First-principles data

Formula; Symmetry; System; measured; Method; Remark; Result
MgSnO2; P4mm; -; -; vdW-DF; -; formation energy -1.91 eV/atom
ordered In0.5Ga0.5S0.5Se0.5; -; two-dimensional crystal, +0.5% biaxial strain in its plane; -; DFT-r2SCAN; -; electron affinity 4.19 eV
K2Hf2O5; Pnna; -1.5% biaxial strain in the (001) plane; -; PET-MAD-S 1.6 (machine-learned potential); -; "energy relative to the unstrained cell 4.733 meV/atom; mean in-plane stress, positive in tension -3.399 GPa"
MnPtGe; P6_3/mmc; -; MnPtGe (P-62c): saturation moment per atom 1.1 μB (powder, 1.8 K, SQUID magnetometry); DFT-r2SCAN; -; magnetic moment 1.36 μB/atom
ordered Sn0.5Si0.5O2; P2_1; -; -; DFT-PBE; -; volume 16.6 Å³/atom
Sn2GeSiO8; Pm; -; -; SevenNet-l3i5 (machine-learned potential); without LO-TO splitting; highest zone-center phonon 805 cm-1
Sr2ZrVO6; P4/mmm; +1.5% biaxial strain in the (001) plane; -; PET-OMat-S (machine-learned potential); -; "energy relative to the unstrained cell 5.877 meV/atom; mean in-plane stress, positive in tension 4.520 GPa"
Cu2AlSn; P-6m2; -; -; DFT (LDA); doubtful; density of states within about 0.2 eV of the Fermi level 0.296 states/eV per atom
ordered NbW0.5Mo0.5O4; Pmmm; -; -; DFT-PBE; -; density of states within about 0.4 eV of the Fermi level 0.461 states/eV per atom
AsI3; R-3; -; band gap 2.31 eV (90 K, indirect, optical absorption); r²SCAN+D4; -; calculated band gap 2.36 eV
Zn6S3Te2Se; P31m; -; -; DFT-PBEsol; -; calculated band gap 0.56 eV
MgPd6Au; P4/mmm; -; -; rSCAN; -; density of states within about 0.2 eV of the Fermi level 0.949 states/eV per atom
Na4HgAs2; R-3m; -; -; PET-OMat-S (machine-learned potential); -; lowest optical phonon at the zone centre (negative if imaginary) 35.84 cm⁻¹
ordered Sn0.25Ge0.75; P6_3mc; -; -; DFT (LDA); -; density of states within about 0.2 eV of the Fermi level 0.063 states/eV per atom
molybdenum dioxide; Fm-3m; -; MoO2 (P21/c): formation enthalpy -139.5 kcal/mol, or -2.016 eV/atom (298 K); r²SCAN+D3(BJ); -; formation energy -2.04 eV/atom
SrGdCuSe3; Pnma; -; -; PBE+U; -; formation energy -1.78 eV/atom
In2Fe2CSe; P4mm; +1.6% biaxial strain in the (001) plane, other dimensions held; -; DFT (LDA); -; density of states within about 0.2 eV of the Fermi level 0.527 states/eV per atom
Ta3Mn3Sb2; Pmm2; -; -; DFT-r2SCAN; -; magnetic moment 0.95 μB/atom
K2TaNbO6; P4/mmm; -; KTa0.5Nb0.5O3 (alloy): refractive index 2.275 (film, at 488 nm); DFT-PBEsol; -; "lowest optical phonon at the zone centre (negative if imaginary) -172.6 cm⁻¹; mean electronic relative permittivity 6.019; long-wavelength refractive index (mean over directions) 2.453"
VNbO4; P2_1; -; -; DFT-PBEsol; -; volume 10.0 Å³/atom
zinc blende gallium arsenide; F-43m; -; volume 22.59 Å³/atom (diffraction); rSCAN; -; volume 22.7 Å³/atom
BaSrTi2O6; Fm-3m; +1.5% biaxial strain in the (001) plane; -; DFT-PBE; -; "density 5.347 g/cm³; mean distance to the nearest neighbour 2.165 Å; shortest distance from O to its first shell of neighbours 1.975 Å; longest distance from O to its first shell of neighbours 2.024 Å; strain normal to the (001) plane -0.968 %"
LuYNi2In; Amm2; +3% biaxial strain in the (100) plane, other dimensions held; -; DFT-PBEsol; -; "density of states within about 0.2 eV of the Fermi level 0.567 states/eV per atom; energy relative to the unstrained cell 20.88 meV/atom; mean in-plane stress, positive in tension 5.446 GPa"
ordered Ga0.875Al0.125P0.375As0.625; Cm; -; -; DFT-PBEsol; -; formation energy -0.36 eV/atom
Ga3PAsSb; Cm; -; -; DFT-PBEsol; -; "lattice constant a 13.43 Å; lattice constant b 4.057 Å; lattice constant c 5.725 Å; density 5.139 g/cm³; mean distance to the nearest neighbour 2.421 Å; β of the conventional cell 115.2 °"
CdZnTe2; R3m; -1.5% biaxial strain in the (0001) plane; -; AM05; -; volume 30.7 Å³/atom
lithium orthotantalate; I4/mmm; -; Li3TaO4 (C2/c): volume 9.43 Å³/atom (293 K, diffraction); SevenNet-0 (machine-learned potential); -; volume 9.3 Å³/atom
lanthanum vanadite; Pm-3m; -; -; PBEsol+U; -; density of states within about 0.2 eV of the Fermi level 0.543 states/eV per atom
CuAu-type In0.5Ga0.5P; -; -; In0.5Ga0.5P (alloy, F-43m): band gap 1.9 eV (295 K); GW (G₀W₀@PBEsol); -; calculated smallest direct gap 1.379 eV
Ta3Ga2; P4/mbm; -2% biaxial strain in the (110) plane; -; PET-OMat-S (machine-learned potential); -; volume 16.3 Å³/atom
TiSiO4; Pnc2; -1% biaxial strain in the (001) plane; -; DFT-PBE; -; "longest distance from Si to its first shell of neighbours 1.902 Å; strain normal to the (001) plane 0.868 %"
alpha-silicon nitride; -; -; -; DFT-r2SCAN; doubtful; hole mass (harmonic mean over directions) 1.388 m_e